DFT results

Q: What does r²SCAN give for D03 Ni3Sn?
A: The ΔHf is -0.08 eV atom⁻¹.
When Ni3Sn (LT, P63/mmc) is measured, the formation enthalpy is -99.6 kJ/mol, or -0.258 eV/atom (298 K, nominal composition Ni0.74Sn0.26, tin solution calorimetry).

Task: estimate the r²SCAN result for triclinic Zn20Si20AsN39 [P1].
Answer: ΔHf -0.91 eV atom⁻¹

Task: estimate the r²SCAN result for V5O9 [C2/m].
Answer: ΔHf -2.58 eV atom⁻¹
In the lab, V5O9 (P-1) shows a formation enthalpy of -3393 kJ/mol (powder, 298.15 K, combustion calorimetry).

Q: What does r²SCAN give for cubic KSbO3-type silver bismuthate?
A: The ΔHf is -0.59 eV atom⁻¹.

Task: estimate the r²SCAN result for Ta3GaB [Cmcm].
Answer: ΔHf -0.33 eV atom⁻¹

Task: estimate the r²SCAN result for tetragonal Ga2GeS [P-4m2].
Answer: ΔHf -0.35 eV atom⁻¹

Task: estimate the r²SCAN result for cubic Rb2NaPO4 [P213].
Answer: ΔHf -2.34 eV atom⁻¹

Task: estimate the r²SCAN result for orthorhombic LiAlSi2N4 [Pbca].
Answer: ΔHf -1.30 eV atom⁻¹

Task: estimate the r²SCAN result for trigonal Tl2ReO5 [P3].
Answer: ΔHf -1.39 eV atom⁻¹

Task: estimate the r²SCAN result for orthorhombic LiTi13Al26 [Pmmm].
Answer: ΔHf -0.43 eV atom⁻¹

Task: estimate the r²SCAN result for rhombohedral Si2O4Se [R-3m].
Answer: ΔHf -2.54 eV atom⁻¹

Q: What does r²SCAN give for orthorhombic Ca2Rh2Hg [Immm]?
A: The ΔHf is -0.46 eV atom⁻¹.